Calculated properties

DFT (r2SCAN) gives tin cadmium selenide (Sn5CdSe6) (space group C2/m) (in the Sn5GeSe6 lattice) a calculated E_gap of 0.20 eV.
DFT (LDA) gives chalcopyrite MgSiAs2 (space group I-42d) a calculated E_gap of 1.13 eV. When it is measured, the band gap is 1.83 eV.
hybrid DFT (HSE06) gives Al4CO4 (space group Cmc21) a calculated E_gap of 5.21 eV.
hybrid DFT (HSE06) gives the Mg-Cu-Sn compound Mg2CuSn (space group P4/mmm) (in the Mg2AuSn lattice) a calculated E_gap of 0.00 eV.
OFR2 gives Ti2TaNi (space group P4/mmm) a calculated E_gap of 0.00 eV.
DSH predicts that potassium aluminum telluride (KAlTe2) (space group C2) (in the KAlSe2 lattice) has a calculated E_gap of 2.95 eV.
DFT (r2SCAN) predicts that the V-Ni compound VNi5 (space group C2/m) ([001] axis strained by +1.5%, remaining dimensions unchanged) has a calculated E_gap of 0.00 eV.
HSEsol gives lithium platinum oxide (Li2PtO3) (space group C2/m) (under 5 GPa pressure) a calculated E_gap of 3.77 eV. Experiment gives Li2PtO3 (C2/m) at ambient pressure a band gap of 2.3 eV (UV-visible reflectance).
r²SCAN+D3(BJ) predicts that Hg2OTe (space group I-42d) has a calculated E_gap of 0.00 eV.
hybrid DFT (HSE06) gives barium gold boride (BaAu3B2) (space group P6/mmm) a calculated E_gap of 0.00 eV.
vdW-DF-C09 predicts that the Ti-Ir compound TiIr (space group Cmmm) (biaxially strained by +0.75% in the (001) plane) has a calculated E_gap of 0.00 eV. Experiment gives unstrained TiIr (phase not stated) a band gap of 0 eV (a metal, no gap).
DFT-PBEsol predicts that Al3InBSb5 (space group R3m) has a calculated E_gap of 0.00 eV.
hybrid DFT (HSE06) predicts that copper zinc arsenide (CuZnAs) (space group Cmcm) has a calculated E_gap of 0.00 eV.
OFR2 predicts that AgLuFr2I2Br4 (space group I4/mmm) has a calculated E_gap of 2.73 eV.
hybrid DFT (HSE06) predicts that zirconium niobium nitride (Zr2NbN) (space group P6_3/mmc) has a calculated E_gap of 0.00 eV.
hybrid DFT (HSE06) gives chalcopyrite AlCuS2 (space group I-42d) (under 8 GPa pressure) a calculated E_gap of 3.00 eV. Experiment gives AlCuS2 (chalcopyrite, I-42d) at ambient pressure a band gap of 3.5 eV.
AM05 predicts that barium silicide (BaSi2) (space group P6_3/mmc) (in the SrSi2 lattice) has a calculated E_gap of 0.00 eV. Experimentally, unstrained BaSi2 (orthorhombic) has a band gap of 1.3 eV (polycrystal, resistivity vs temperature).
hybrid DFT (HSE06) gives Ru3Ti3GeSi2 (space group P-62m) a calculated E_gap of 0.00 eV.
DFT (r2SCAN) predicts that TaCu (space group Pnma) (on the lattice of TaIr) has a calculated E_gap of 0.00 eV.
HISS gives W8Hg (space group I4/mmm) (+3.6% uniaxial strain along [001], other dimensions held) a calculated E_gap of 0.00 eV.
rVV10 gives SbTeCl (space group C2/m) a calculated E_gap of 0.27 eV.
hybrid DFT (HSE06) gives TiPtSi (space group F-43m) a calculated E_gap of 1.70 eV.
hybrid DFT (HSE06) predicts that indium chloride (InCl) (space group Cmcm) (biaxially strained by +1.5% in the (001) plane) has a calculated E_gap of 1.75 eV.
hybrid DFT (HSE06) predicts that Cd2Cs2SPo2 (space group C2/m) ([001] axis strained uniaxially by +2%) has a calculated E_gap of 1.72 eV.